GGA-PBEsol gives the magnesium hafnium oxide MgHf2O5 (Cmcm) (remark: doubtful) a hole mass (harmonic mean over directions) of 1.005 m_e.

GGA-PBEsol gives the (100) surface of LaRhSn3 intermetallic (I4mm) (4.7 Å slab) (remark: doubtful) a density of states within about 0.2 eV of the Fermi level of 0.804 states/eV per atom.

EAM (force field) gives the (110) surface of CoPdNi2 intermetallic (P4/mmm) (3.6 Å slab) a surface energy of 1.82 J/m².

HSE gives the (010) surface of gallium titanium oxide Ga2Ti2O7 (P2_1/c) (4.9 Å slab) a calculated band gap of 4.57 eV.

r²SCAN predicts that NaCl-type ScAs(001) (10.8 Å slab) has a surface energy of 0.74 J/m².

r²SCAN+SOC predicts that a Hf dopant on a W site in WCrCo2 intermetallic (P4/mmm) (substituted fraction x = 1/8) has a substitution energy of -0.11 eV.

GGA-PBEsol predicts that the potassium vanadium sulfide KV5S8 (C2/m) has a lattice constant a of 17.09 Å, a lattice constant b of 3.200 Å and a lattice constant c of 8.357 Å.

r²SCAN predicts that Zr6RhSn intermetallic (Pm-3) has a lattice constant a of 5.524 Å.

HSE12 gives the (010) surface of MnFe2Co8Ni (Cmm2) (15.7 Å film) (remark: doubtful) a work function of 3.99 eV.

When ScNbO4 (P2/c) is measured, the band gap is 4.8 eV (monoclinic wolframite-type, powder, UV-vis diffuse reflectance). DD-RSH-CAM predicts that wolframite-type ScNbO4 (P2/c) has a calculated widest gap near the Fermi level of 6.310 eV and a calculated gap between filled and empty levels of 6.310 eV.

SCAN+rVV10 predicts that a S dopant on a P site (9-fold site) in titanium iridium phosphide TiIrP (P31m) (substituted fraction x = 1/9) has a substitution energy of 0.89 eV.

HSE predicts that a N dopant on an O site in lanthanum aluminum oxide La3AlO (Pm-3m) (substituted fraction x = 1/8) (remark: doubtful: it includes the strain energy of another functional's geometry) has a substitution energy of 2.61 eV.

r²SCAN predicts that a Zr dopant on a La site in LaYZnAl intermetallic (F-43m) (substituted fraction x = 1/8) has a lattice constant a of 7.338 Å, a mean distance from the doped site to its 8 nearest neighbours of 2.983 Å and a change in volume per atom of -2.464 %.

r²SCAN gives Ni3AsS (Pmc21) a volume of 13.8 Å³ per atom.

MACE-MPA-0 (machine-learned potential) gives the lanthanum cobalt lead silicide LaCoPb2Si (Fmm2) a shear modulus (Hill average) of 22.12 GPa, a Young's modulus (Hill average) of 60.25 GPa, an elastic constant C11 of 100.5 GPa, an elastic constant C12 of 58.96 GPa, an elastic constant C13 of 58.83 GPa and an elastic constant C33 of 98.83 GPa.

r²SCAN gives an Au dopant on a Pt site (site 1 of 5) in Pt7Ag5 intermetallic (Pmm2) (substituted fraction x = 1/21) a density of states within about 0.4 eV of the Fermi level of 0.659 states/eV per atom.

SevenNet-0+D3(BJ) (machine-learned potential) gives a neutral O vacancy (site 3 of 3) in BaSrAl4O8 (Imm2) (28-atom cell, from the pure elements) a defect formation energy of 6.94 eV.

r²SCAN predicts that a neutral vacancy on the N sublattice in magnesium cobalt nickel nitride MgCoNi2N (P4/mmm) (30-atom host supercell, chemical potentials taken from the elemental phases) has a defect formation energy of 1.18 eV.

r²SCAN gives the cesium rubidium strontium chloride CsRbSr2Cl6 (Cmmm) a volume of 34.8 Å³ per atom.

rev-vdW-DF2 gives Cu substituting for Pd (next to 2 Au and 10 Pd) in Pd7Au (Fm-3m) (1 in 28) a density of states within about 0.4 eV of the Fermi level of 1.477 states/eV per atom.

HSE gives the (101) surface of NiAuIn4 intermetallic (P4/mmm) (7.3 Å slab) a density of states within about 0.2 eV of the Fermi level of 0.434 states/eV per atom.

DFT-LDA gives the (111) surface of WMo intermetallic (Fd-3m) (3.6 Å slab) a calculated band gap of 0.00 eV.

HSE predicts that SrAg2Al2 intermetallic (P4/nmm) has a calculated band gap of 0.00 eV.

r²SCAN predicts that Cr3MoC2 (Fmm2) has a density of states within about 0.4 eV of the Fermi level of 0.799 states/eV per atom and an energy of mixing from Cr2C and Mo2C in the I4/mcm structure of 59.24 meV/atom.